With HSE06@PBE, we obtain for a 2D form of ordered In0.75Ga0.25Te (uniaxially strained by -0.75% along a shortest lattice vector) a calculated E_gap of 1.99 eV.
With SG4, we obtain for zinc telluride [P6_422] a V/N of 24.9 Å^3/atom. Experimentally, ZnTe (F-43m) has a volume of 28.08 Å³/atom (diffraction).
Calculations on Hf3 S2 Se10 Ti3 [Cm] (using the Hf3Zr3S2Se10 cell parameters) with HSE06+D3(BJ) yield a calculated E_gap of 0.88 eV.
With DFT-r2SCAN, we obtain for Ga3 In2 N7 Sc2 [I4/mmm] a density ρ of 6.704 g cm⁻³, a mean nearest-neighbour distance of 2.102 Å, a lattice parameter a of 3.186 Å, a lattice parameter c of 30.59 Å and an avg. NN distance at the Ga site (6 neighbors) of 2.192 Å.
Calculations on Fe1 Ni3 S4 [P-43m] ((001) in-plane biaxial strain of +3%, no out-of-plane cell relaxation) with DFT-PBEsol yield a strain energy of 10.98 meV/atom and a mean biaxial stress (tension positive) of 3.780 GPa.
Calculations on Zr3TiC2Sn2 [P3m1] with DFT-PBEsol yield an elastic stiffness constant C33 of 249.2 GPa, an elastic stiffness constant C44 of 98.51 GPa, a Poisson's ratio νH in the Hill approximation of 0.236, a longitudinal sound velocity vl (polycrystalline) of 6.000 km s⁻¹, a speed of sound (shear waves, polycrystal) of 3.528 km s⁻¹ and an elastic Debye temperature θD of 454.4 K.
Calculations on Rb3SbO4 [Imm2] with SevenNet-l3i5+D3(BJ) (machine-learned potential) yield a heat of formation of -1.58 eV per atom.
With DFT-PBEsol, we obtain for In3 Pt2 [P-3m1] (uniaxial [0001] strain of -3%) (remark: doubtful) a strain energy of 8.414 meV/atom.
With TM, we obtain for ZnPt4Ni2Pd2 [Imm2] a magnetization M of 0.27 Bohr magnetons per atom.
Calculations on Ti1 Zn7 [Fm-3m] with DFT-PBEsol yield a V/N of 14.5 Å^3/atom.
Calculations on H1 Ni1 O2 [Pmn2_1] with rev-vdW-DF2 yield a D(E) averaged from about 0.2 eV below to about 0.2 eV above EF of 0.371 states/eV per atom.
Calculations on Al1 La1 Zn3 [I4mm] (uniaxial [110] strain of +1.6%) with DFT (LDA) yield a V/N of 18.7 Å^3/atom.
Calculations on Cd1 Hg1 S4 Zn2 [I-42m] (uniaxial [001] strain of +2%) with DFT-r2SCAN yield a V/N of 22.5 Å^3/atom.
With PET-OMat-S (machine-learned potential), we obtain for NaCrSe2 [R-3m] a V/N of 21.1 Å^3/atom. In experiments on it, the volume is 20.50 Å³/atom (300 K, diffraction).
With DFT-HSE06, we obtain for Bi2 O6 U1 [P-3m1] (+1% biaxial strain parallel to (0001)) a calculated E_gap of 2.71 eV.
With DFT-r2SCAN, we obtain for Nb9 V1 [P4/mmm] a D(E) averaged from about 0.2 eV below to about 0.2 eV above EF of 1.548 states/eV per atom.